PBE+U gives Na2LiCr6O13 [C2/m] an average volume per atom of 11 Å^3/atom.
MACE-MPA-0 (machine-learned potential) predicts that TiO2-II [Pbcn] (+1% uniaxial strain along [001]) has an average volume per atom of 11 Å^3/atom. Experimentally, unstrained TiO2 (P42/mnm) has a volume of 10.41 Å³/atom (diffraction).
PBE predicts that SnPbGe2 [P-4m2] (+1.5% uniaxial strain along [100]) has an average volume per atom of 32 Å^3/atom.
PBEsol gives W3Re [Immm] (-1.6% uniaxial strain along [010]) an average volume per atom of 15 Å^3/atom.
PBE+D3 predicts that AsI3 [R-3] has an average volume per atom of 38 Å^3/atom. In experiments on AsI3 (R-3), the volume is 40.19 Å³/atom (diffraction).
PBE+U gives RbCr3TaO9 [Pmn21] an average volume per atom of 13 Å^3/atom.
PBEsol gives SnZn4O5 [R3m] an average volume per atom of 13 Å^3/atom.
PBE gives ZrW [Cmmm] an average volume per atom of 19 Å^3/atom.
PBE predicts that La2O2Te [I4/mmm] has an average volume per atom of 23 Å^3/atom. Experimentally, it has a volume of 22.26 Å³/atom (diffraction).
PBE+D3(BJ) predicts that Al3P2As [P3m1] (+0.5% uniaxial strain along [0001]) has an average volume per atom of 21 Å^3/atom.
PBE predicts that ordered Ta0.5Nb0.5VO5 [Pm] has an average volume per atom of 13 Å^3/atom.
SevenNet-0 (machine-learned potential) predicts that KFeSe2 [C2/c] (-0.75% biaxial strain in the (001) plane) has an average volume per atom of 28 Å^3/atom.